First-principles data

compound & space group & case & method & remark & calculated band gap [eV] & lab value \\
\hline
CuBC$_{4}$N$_{4}$ & No. 215 & -1% biaxial strain parallel to (110) & B3LYP & doubtful: the step to a band edge, which was taken from another method's bands, may not hold here & 5.15 & - \\
Mg$_{4}$S$_{2}$I$_{3}$Br & No. 8 & in the Mg$_{4}$Se$_{2}$I$_{3}$Br lattice & HSE06+D3(BJ) & - & 3.45 & - \\
Sb$_{4}$S$_{3}$Se$_{2}$Te & No. 156 & - & rev-vdW-DF2 & - & 0.35 & - \\
Li$_{2}$NiPbO$_{4}$ & No. 10 & - & PBEsol & doubtful: the gap is so narrow that the bands may be crossed or inverted & 0.14 & - \\
La$_{2}$FeGaC & No. 123 & - & r2SCAN+rVV10 & - & 0.00 & - \\
Ti$_{2}$Co & No. 139 & uniaxially strained by +2.4% along [110] & HSE06 & - & 0.00 & unstrained Ti2Co (Fd-3m): band gap = 0 eV (a metal, no gap) \\
Ti$_{2}$VMo$_{2}$ & No. 166 & under 2 GPa pressure & HSE12s & - & 0.00 & - \\
In2Al5As4P3 & R3m & - & r2SCAN+rVV10 & - & 1.07 & - \\
MgCd$_{2}$Zn$_{2}$O$_{5}$ & No. 119 & -1.6% biaxial strain parallel to (001) & PBEsol & - & 0.32 & - \\
Bi$_{4}$Te$_{2}$S & No. 166 & - & HSE06+D3(BJ) & - & 0.00 & - \\
La3CuZrS7 & P63 & +1.2% biaxial strain in the (10-10) plane & r²SCAN & - & 2.13 & - \\
CsAuMnTe$_{2}$ & No. 67 & parallel spin configuration & HSE06 & - & 1.87 & - \\
Na$_{2}$IrF$_{6}$ & No. 162 & - & LDA & - & 0.00 & - \\
Ba$_{2}$Pt$_{3}$CuSn$_{4}$ & No. 115 & uniaxial strain ∥ [001]: +4.5%, transverse dimensions constant & r²SCAN & - & 0.00 & - \\
Fe$_{4}$IrCoGe$_{2}$ & No. 115 & - & HISS & - & 0.00 & - \\
Sc3CoRh2Pt6 & C2/m & -2.4% biaxial strain in the (001) plane & PBEsol+DMFT & - & 0.00 & - \\
K4NaLiB2P4 & Cm & at 3 GPa & LDA & - & 1.69 & - \\
Fe$_{3}$B & No. 62 & +1% biaxial strain parallel to (010) & HISS & - & 0.00 & - \\
zincblende CdSe & No. 216 & - & HSE06 & - & 1.18 & band gap = 1.71 eV (zinc blende) \\
Zr$_{4}$N$_{4}$BrClI$_{2}$ & No. 39 & - & HSE06+D3 & - & 2.69 & - \\
Nb$_{2}$O$_{5}$ & No. 12 & +2.25% [100]/[010] shear strain & r²SCAN & - & 2.98 & unstrained Nb2O5 (phase not stated): band gap = 3.4 eV (approximate) \\
Sb$_{4}$TeSe$_{3}$Cl$_{4}$ & No. 156 & (0001) biaxial strain, ε$_{∥}$ = -2.4%, ε$_{⊥}$ = 0 & TASK & - & 1.93 & - \\
Ti2MoGe2Si4 & C222 & -1.5% biaxial strain in the (100) plane & AM05 & - & 0.00 & - \\
Ca$_{2}$I$_{3}$Br & No. 164 & - & HSE06 & - & 3.64 & - \\